Calculated properties

| Compound | Space group | Method | Volume [Å³ per atom] | observed |
|---|---|---|---|---|
| tetragonal Pt2CuIn | P4/mmm | DFT (LDA) | 14.7 | - |
| hexagonal close-packed lutecium | - | DFT (r2SCAN) | 29.0 | volume = 29.50 Å³/atom (diffraction) |
| Pb3Sb | Pmmm | DFT (r2SCAN) | 30.6 | - |
| hexagonal TaGeC2 | P6_3mc | DFT-PBE | 13.7 | - |